La3Y2 [#166] / DFT (PBEsol) / density of states within about 0.2 eV of the Fermi level 1.540 states/eV per atom / shear modulus (Hill average) 19.61 GPa / Young's modulus (Hill average) 49.08 GPa / elastic constant C11 65.15 GPa / elastic constant C12 20.33 GPa / elastic constant C13 13.75 GPa
InGa5As3Sb3 [P1], Hg substituting for Ga (site 4 of 5), 1 in 20 / DFT (r2SCAN) (remark: doubtful) / substitution energy 1.2 eV
(001) ThPt2 surface [#139], 7.2 Å slab / SOGGA / surface energy 1.2 J/m2
Ti5V3N2 [#139] / DFT (r2SCAN) / volume 13 Å³/atom
Co2GaGe [#225] / SevenNet-0 (machine-learned potential) / volume 12 Å³/atom
(10-10) Y3Ag2Al surface [#164], 17.5 Å slab / PET-OMat-S (machine-learned potential) / surface energy 1.0 J/m2
(010) RuIrCo4 surface [#38], 6.5 Å slab / DFT (LDA) / computed band gap 0.0 eV
AuSn2Bi [#166] / PET-OMat-S (machine-learned potential) / volume 28 Å³/atom
Mg4SnSb [P4/mmm], neutral Sb vacancy, 48-atom cell / DFT (r2SCAN) / mean outward shift of the defect site's first shell of neighbours -0.396 Å / largest shift of a host atom 0.398 Å
Y2MnS4 [#227] / DFT (r2SCAN) / net magnetic moment 0.7 μB/atom
Y2Cu4Al3Ga [#38] / DFT (PBEsol) (remark: doubtful: the cell and its end members may not have kept one structure) / energy of mixing from YCu2Ga2 and YCu2Al2 in the I4/mmm structure -9.805 meV/atom
chalcopyrite copper aluminum diselenide, Al-site Ru, 1 out of 10 / hybrid DFT (HSE06) (remark: doubtful) / computed widest gap near the Fermi level 0.836 eV / computed gap between filled and empty levels 0.836 eV; vs lab value: undoped CuAlSe2 (I-42d): band gap = 2.67 eV (295 K)
neodymium tritelluride (NdTe3) [#63], two-dimensional crystal, 1 ML / HSE06+D3(BJ) / largest spin moment on one atom 2.875 μB
monoclinic tungsten diphosphide / optPBE-vdW / density of states within about 0.4 eV of the Fermi level 0.330 states/eV per atom
YbBi2O4Br [#123], neutral antisite Bi on the Yb sublattice, 32-site supercell / mTASK / density of states within about 0.4 eV of the Fermi level 0.260 states/eV per atom
BaSrZn4AlSn3 [#24] / DFT (PBEsol) / volume 23 Å³/atom